Simulation summary

We ran r2SCAN meta-GGA on hexagonal Zn₃Ga₂Al (#194) and found that its enthalpy of formation is 0.08 eV/atom.
We ran r2SCAN meta-GGA on ScTaC2 (Fd-3m) and found that its mean atomic volume is 11.7 Å³ per atom.
We ran r2SCAN meta-GGA on CaGe2O5 (Pbam) and found that its mean atomic volume is 10.8 Å³ per atom. Measurements on CaGe2O5 (P1) find a volume of 11.28 Å³/atom (diffraction).
We ran r2SCAN meta-GGA on orthorhombic LiMgVO₄ (#63) and found that its mass density is 3.24 g/cc, its formation energy ΔEcp relative to the most competing phases is -5 meV per atom and its cohesive energy is 5.50 eV/atom.